According to PET-MAD-S 1.6 (machine-learned potential), Al3GaSb4 (space group P-43m) has a highest Γ-point phonon frequency of the simulation cell of 323.1 cm^-1 and a ΔH$_{mix}$ relative to GaSb (F$\bar{4}$3m) and AlSb (F$\bar{4}$3m) of 4.137 meV atom⁻¹.
At the HSE06+D3(BJ)-ATM level, a neutral Zn vacancy (site 1 of 3) in ordered Mg$_{0.125}$Cd$_{0.375}$Zn$_{0.5}$O (space group No. 8) (cell size N$_{atoms}$ = 32) shows a calculated largest energy gap near the Fermi level of 1.271 eV, a calculated gap between the highest occupied and lowest unoccupied levels of 0.177 eV, a M$_{tot}$ per cell of 2 μ_B and a max. atomic spin moment m$_{s}$ of 0.509 μ_B.
In the lab, Y (P63/mmc) shows a work function of 3.1 eV (photoelectric measurement). According to r2SCAN, the (11-20) surface of hcp Y (space group P63/mmc) (9.0 Å film) has a WF of 3.05 eV.
According to PW91, a (001) film of SrTe (about 13 Å thick, with Sn for the outermost Sr) has a calculated direct band gap of 0.637 eV.
According to PBEsol+D3(BJ), a neutral Zn vacancy (site 2 of 3) in CdZn3Te4 (space group P3m1) (32-atom cell) (remark: doubtful: the moment doesn't fit the electron count, so bands are partly filled on this k-mesh) has a M$_{tot}$ per cell of 0.510 μ_B and a max. atomic spin moment m$_{s}$ of 0.070 μ_B.
At the r2SCAN+rVV10 level, Al substituting for Ge in GeBiSbTe4 (space group R3m) (1 out of 4) (remark: doubtful: it includes the strain energy of another functional's geometry) shows a substitution energy of -0.33 eV.
According to HSE06@PBE, the (11$\bar{2}$0) face of ordered Mg$_{0.5}$Zn$_{0.5}$Se (space group No. 156) (thickness t = 6.1 Å) has an E$_{vac}$ − E$_{CBM}$ of 3.15 eV.
At the GFN1-xTB (tight binding) level, ordered Si$_{0.75}$Ge$_{0.25}$ (space group No. 5) shows a mixing energy relative to Ge and Si in the P43212 structure of -61.57 meV atom⁻¹.
At the PBE+D3(BJ) level, a Sn substitutional on Al (next to 1 Al and 3 S) in ordered AlSe$_{0.5}$S$_{0.5}$ (space group No. 187) (substituted fraction x = 1/16) (remark: doubtful) shows a calculated largest energy gap near the Fermi level of 1.085 eV.
According to SevenNet-0+D3(BJ) (machine-learned potential), ordered Hf$_{0.25}$Zr$_{0.25}$Ti$_{0.5}$S$_{2}$ (space group No. 10) has a formation enthalpy of -1.51 eV/atom.
According to PBE, the (0001) face of SnCu$_{3}$ (space group No. 194) (thickness t = 8.5 Å) (remark: doubtful: it includes the strain energy of another functional's geometry) has a surface energy per unit area of 0.95 J/m2.
According to PBEsol, a neutral Ga vacancy in YGa2 (space group P6/mmm) (24-atom cell, Y-rich) has an E$_{form}$ of 0.64 eV.